First-principles data

Compound  Space group  System  Theory  Remark  Cell volume per atom [A^3/atom]  measured
MnMo7  P4/mmm  +0.8% biaxial strain in the (100) plane  SevenNet-l3i5 (machine-learned potential)  -  15.6  -
MnRu8Pt2Pd  Amm2  -  PBEsol  not the ground state  13.6  -
BaSb7O9  #123  -  PBEsol  -  16.1  -
Al4Te3O3  Cm  -  HSE06  -  21.6  -
SnC9Si2  #115  uniaxial strain ε = +3.6% along [110]  PBEsol  -  8.7  -
Pt10NiPd  P2/m  -  PBEsol  -  14.8  -
LuBiK2F8  #123  -  PBEsol  -  15.4  -
germanium telluride (GeTe)  #139  -  r²SCAN+rVV10  -  26.6  GeTe (Fm-3m): volume 27.27 Å³/atom (diffraction)